HSE06+D3 run on Ti2AlN (space group P63/mmc) finished: formation energy = -1.3 eV/atom
r2SCAN run on CoSb3 (space group Im-3) finished: volume = 23 Å³/atom [expt.: volume = 23.05 Å³/atom (diffraction)]